Calculated properties

Ti2IrAu2 (I4/mmm), no spin | r²SCAN+rVV10 | ΔEf -0.59 eV per atom
TlPbI3 (Cmcm) | HSE06 | computed Eg (direct) 2.79 eV; vs experiment: band gap 2.3 eV
MoTe2 (No. 11) | r²SCAN+rVV10 | ΔEf -0.29 eV per atom; vs experiment: formation enthalpy -84 kJ/mol (powder, 298.15 K, quoted from O'Hare and Hope)
K3NaMo2O8 (C2/c) | r2SCAN | r2SCAN electronic dielectric constant 2.65